Calculated properties

vdW-DF-C09 run on PbHg2ZnTe4 in I-4 finished: CBM effective mass = 0.22 m₀
HISS run on La2Rh4FeBi3 in P-4m2 (remark: not the ground state) finished: calculated bandgap = 0.0 eV
r²SCAN run on La₂OsRhSi₄ in #38 finished: V/N = 19 A^3/atom
GGA-PBEsol run on Au7Ge in Fm-3m (remark: doubtful) finished: electronic DOS in a window of about ±0.2 eV centered on the Fermi energy = 0.316 states/eV per atom
r²SCAN run on Ta₆WMo₅ in #71 finished: elastic Debye temperature θD = 297.4 K
GGA-PBEsol run on Ti3WC2N2 in R-3m finished: formation energy from the elements = -1.2 eV/atom
GGA-PBEsol run on YRu3AlSn in P63/mmc finished: formation energy from the elements = -0.2 eV/atom
rev-vdW-DF2 run on MoTe2 in P-6m2 finished: formation energy from the elements = -0.2 eV/atom [measured: MoTe2 (P21/m): formation enthalpy = -84 kJ/mol (powder, 298.15 K, quoted from O'Hare and Hope)]
GGA-PBEsol run on Ag3GeF7 in R3m finished: CBM effective mass = 0.43 m₀
HISS run on Heusler UNi₂In finished: V/N = 17 A^3/atom
GGA-PBEsol run on PdNiSn₆ in #2 finished: V/N = 23 A^3/atom
GGA-PBEsol run on SrVF₆ in #166, in the ferromagnetic phase finished: net magnetic moment μ = 0.1 μ_B/atom
GGA-PBEsol run on ordered CaAl₁.₅Ga₂.₅ in #38 finished: electronic DOS in a window of about ±0.2 eV centered on the Fermi energy = 0.233 states/eV per atom
r²SCAN run on ordered ScZn₂.₅Hg₀.₅ in #38 finished: formation energy from the elements = -0.3 eV/atom
r²SCAN run on LiCd₂InSe₄ in #121 finished: hole effective mass (harmonic mean over directions) = 0.381 m₀
PET-OMat-S (machine-learned potential) run on Mg2Pt9Au in P4/mmm finished: polycrystalline shear modulus in the Voigt-Reuss-Hill approximation = 59.95 GPa, Young's modulus E in the Hill approximation = 162.6 GPa, C11 = 239.3 GPa, C12 = 170.9 GPa, C13 = 158.9 GPa, C33 = 242.4 GPa
r2SCAN-L run on Mn₃WO₈ in #3 (remark: not the ground state; doubtful: the average over energy may be far from the value at the Fermi level itself, and can even change the other way) finished: electronic DOS in a window of about ±0.4 eV centered on the Fermi energy = 0.252 states/eV per atom
LDA run on ordered Sc₂Al₀.₅In₀.₅Si₂ in #83 finished: electronic DOS in a window of about ±0.2 eV centered on the Fermi energy = 0.368 states/eV per atom
PET-OMat-S (machine-learned potential) run on MgHf₂B₆ in #191, keeping the MgTi₂B₆ lattice finished: bulk modulus B0 = 321 GPa
r2SCAN+D3(BJ) run on SiH₂Br₂ in #15 finished: calculated bandgap = 5.3 eV
HSE run on Ta₄IrCu₃ in #47, +2.25% uniaxial deformation along [010], cell otherwise fixed finished: calculated bandgap = 0.0 eV
HSE run on Ruddlesden–Popper Sr₃Ti₂O₇, (100) in-plane biaxial strain of +0.75% finished: V/N = 13 A^3/atom [measured: unstrained Sr3Ti2O7 (I4/mmm): volume = 12.92 Å³/atom (diffraction)]
HSE06+D3 run on C8H4As2 in P21/c finished: calculated direct gap Eg,dir = 2.351 eV, hole effective mass (harmonic mean over directions) = 1.643 m₀
HSE06+D3 run on monoclinic benzene (C₆H₆), 1.5 GPa finished: calculated direct gap Eg,dir = 5.294 eV
LDA run on Rb₂AuCuSe₂ in #12 finished: formation energy from the elements = -0.6 eV/atom
r²SCAN run on NbWMoCo5 in Amm2 (remark: doubtful) finished: V/N = 13 A^3/atom
GGA-PBEsol run on Si₃As₄ in #215 (remark: doubtful: the gap is so narrow that the bands may be inverted) finished: hole effective mass (harmonic mean over directions) = 0.306 m₀
PET-OMAD-S (machine-learned potential) run on MoZrW₂C₄ in #10 finished: polycrystalline shear modulus in the Voigt-Reuss-Hill approximation = 148.8 GPa, Young's modulus E in the Hill approximation = 385.1 GPa, Voigt-Reuss-Hill Poisson ratio ν_VRH = 0.294, speed of sound (longitudinal, polycrystalline) = 6.618 km s⁻¹, vt (polycrystal) = 3.571 km s⁻¹, elastic Debye temperature θD = 538.1 K
LDA run on BeTl₂SnTe₄ in #42 finished: calculated bandgap = 0.0 eV
LC-ωPBE+SOC run on Pb4MgSe2Te3 in I4mm finished: calculated direct gap Eg,dir = 2.884 eV
r²SCAN run on Ga₃AsBi₂ in #123, keeping the Ga₃PBi₂ lattice finished: electronic DOS in a window of about ±0.2 eV centered on the Fermi energy = 0.435 states/eV per atom
GGA-PBEsol run on V4Rh4As3P in Pm finished: formation energy from the elements = -0.6 eV/atom